| Compound | Space group | System | Theory | Remark | Result | experiment |
|---|---|---|---|---|---|---|
| PdCr₂Te₄ | I4₁/amd | - | vdW-DF2 | - | density of states within about 0.4 eV of the Fermi level 0.524 states/eV per atom; spin polarisation near the Fermi level 23.95 %; largest spin moment on one atom 2.733 μB | - |
| Zr₆AuBi₂ | P31m | Nb on the Zr site (Nb(Zr)) (11-fold site), 1/18 substitution | DFT-r2SCAN | - | lattice constant a 7.888 Å; lattice constant c 3.826 Å; mean distance from the doped site to its 11 nearest neighbours 3.220 Å; change in volume per atom -0.848 % | - |
| B27 FeB | - | - | DFT-PBEsol | - | density of states within about 0.2 eV of the Fermi level 0.792 states/eV per atom; spin polarisation near the Fermi level -76.29 %; largest spin moment on one atom 1.177 μB | ordered moment 1.1 μB (for Fe, 4 K, magnetisation) |
| Mo₂C | P-31m | Ge on the C site (Ge(C)) (site 2 of 2), 1/9 substitution | DFT-PBEsol | - | density of states within about 0.4 eV of the Fermi level 0.654 states/eV per atom | - |
| MoSTe | Pnma | P on the S site (P(S)), 1/8 substitution | r2SCAN+D3(BJ) | doubtful: the moment doesn't fit the electron count, so bands are partly filled on this k-mesh | net spin moment of the cell 0.778 μB; largest spin moment on one atom 0.182 μB | - |
| LiYbO₂ | - | thin (001)-oriented layer, around 7 Å in thickness | DFT-r2SCAN | 4f levels left out | electron affinity 1.09 eV | - |
| YPd₂Si | P6₃/mmc | (10-10) surface, slab thickness = 3.7 Å | DFT-r2SCAN | - | mean distance to the nearest neighbour 2.577 Å; distance between the film's outermost nuclei 2.461 Å; shortest distance between two atoms 2.554 Å | - |
| BeAgVO4 | I-4 | neutral Be-on-Ag antisite, 35-atom cell | DFT-PBEsol | doubtful: the moment doesn't fit the electron count, so bands are partly filled on this k-mesh | net spin moment of the cell 0.857 μB; largest spin moment on one atom 0.147 μB | - |